Calculated properties

At the MS2 level, CaPtGeSi₂ (I4mm) shows an average DOS within approximately ±0.2 eV of the Fermi level of 0.273 states/eV per atom.
At the PBEsol level, VSe (P6₃/mmc) ([0001] axis strained uniaxially by -1%) (remark: not the ground state) shows an atomic volume of 16.6 Å^3/atom. Experiment gives unstrained VSe (P63/mmc) a volume of 16.59 Å³/atom (diffraction).
According to WC, cubic Ni₄N (+2.4% equibiaxial strain in (001)) has a magnetization M of 0.29 μB per atom.
According to PBEsol, AgPt₂Cu (Pmmm) has an average DOS within approximately ±0.2 eV of the Fermi level of 0.938 states/eV per atom, an average electron speed at the Fermi level of 3.816 10⁵ m/s, a G_VRH of 46.23 GPa, a Young's modulus (Voigt–Reuss–Hill average) of 129.0 GPa, a Hill-averaged Poisson ratio of 0.395 and an aggregate compressional wave velocity V_P of 4.083 km s⁻¹.
According to r²SCAN+SOC, Ti₂W₂CN (Imm2) has an average DOS within approximately ±0.2 eV of the Fermi level of 0.603 states/eV per atom.
According to LDA, MgLaCo₂P₂ (P3̄m1) has a formation energy from the elements of -0.89 eV per atom.
At the HISS level, Sc₂NiAl (Pmm2) shows an average DOS within approximately ±0.2 eV of the Fermi level of 0.299 states/eV per atom and an average electron speed at the Fermi level of 5.561 10⁵ m/s.
According to r²SCAN+D3(BJ), SOCl₂ (P2₁/m) (remark: doubtful) has a lattice parameter b of 10.29 Å.
According to TM, LiZrIrPb (F4̄3m) has a formation energy from the elements of -0.52 eV per atom.
At the PBEsol level, NbW₃Mo₂C₃ (P3m1) shows an average DOS within approximately ±0.2 eV of the Fermi level of 0.457 states/eV per atom, a G_VRH of 165.3 GPa, a Young's modulus (Voigt–Reuss–Hill average) of 419.5 GPa, a C11 of 529.0 GPa, a C12 of 145.5 GPa and a C13 of 212.5 GPa.
At the r²SCAN level, GaAl₄BN₆ (Cm) shows a ρ of 3.856 g cm⁻³, an average nearest-neighbour interatomic distance of 1.787 Å, an a of 15.83 Å, a lattice parameter b of 3.042 Å, a unit-cell parameter c of 4.873 Å and a conventional unit cell angle β of 90.38 °.
At the WC level, Rb₂GaH₅ (I4mm) (remark: without LO-TO splitting) shows a maximum zone-center phonon frequency (no LO-TO splitting) of 1678 cm⁻¹.
At the PET-MAD-S 1.6 (machine-learned potential) level, BaPdAg2 (R-3m) shows an atomic volume of 25.7 Å^3/atom.
At the HSE06 level, WInO₄ (Cmmm) shows an atomic volume of 11.9 Å^3/atom.
At the SevenNet-0 (machine-learned potential) level, Ca4PBiO (I4mm) shows a C44 of 21.72 GPa, a Hill-averaged Poisson ratio of 0.282, an aggregate compressional wave velocity V_P of 4.507 km s⁻¹, a v_t (polycrystal) of 2.482 km s⁻¹ and a Debye temperature from elastic constants of 282.0 K.
At the HSE06 level, ScTiRu (P6̄2m) shows an atomic volume of 17.7 Å^3/atom.
At the r²SCAN level, GaVO4 (I41/a) (remark: doubtful: two programs disagree under PBEsol) shows a hole effective mass m_h* harmonically averaged over directions of 2.886 m_0.
According to r²SCAN+D3(BJ)-ATM, LuNbS₄ (I4₁/a) has a conduction-band effective mass of 0.86 m_0.
According to HSE06, MgZnSn₂As₄ (I4̄) has a computed lowest direct bandgap of 0.944 eV and a hole effective mass m_h* harmonically averaged over directions of 0.170 m_0.
According to r²SCAN+rVV10, Mo₂SSeTe₂ (R3m) has a hole effective mass m_h* harmonically averaged over directions of 1.088 m_0.
At the rVV10 level, Mg₂Al₂Te₄Se (P3̄m1) ([11̄00] axis strained uniaxially by -0.5%) shows a lowest zone-centre optic mode frequency (negative when imaginary) of 27.58 cm⁻¹.
At the HSE06 level, AuCuGa₄ (P4/mmm) shows an average DOS within approximately ±0.2 eV of the Fermi level of 0.257 states/eV per atom.
At the HISS+SOC level, La₂Ni₃PdAs₄ (C222) shows an average DOS within approximately ±0.4 eV of the Fermi level of 0.255 states/eV per atom.
At the r²SCAN level, PbCdSnS₃ (P3m1) shows a lowest zone-centre optic mode frequency (negative when imaginary) of 40.53 cm⁻¹.
At the PBEsol level, LaZnGaAl₂ (Imm2) shows a ρ(300 K) of 25.0 micro-ohm cm.
At the HSE12s level, V₅Si (Cmmm) shows a lowest zone-centre optic mode frequency (negative when imaginary) of 168.0 cm⁻¹.
At the PET-MAD-S 1.6 (machine-learned potential) level, cubic SrF2 (Fm-3m) shows a formation energy from the elements of -4.28 eV per atom. As measured, it has a formation enthalpy of -1216.3 kJ/mol, or -4.202 eV/atom (298 K).
According to r²SCAN, Sn₃AsO₄F₃ (R3) has an atomic volume of 18.4 Å^3/atom.
At the r²SCAN level, CuAg2Al3S6 (C2) shows a ρ of 3.785 g cm⁻³, an average nearest-neighbour interatomic distance of 2.316 Å, an a of 12.67 Å, a lattice parameter b of 5.300 Å, a unit-cell parameter c of 7.819 Å and a conventional unit cell angle β of 112.6 °.
According to LDA, AlNi3Pt4 (I4/mmm) has a magnetization M of 0.00 μB per atom.
According to PBEsol, YCuP (P6̄m2) has a Debye temperature from elastic constants of 476.5 K.
According to HSEsol, HfNi₂P₂ (I4/mmm) has an atomic volume of 12.4 Å^3/atom.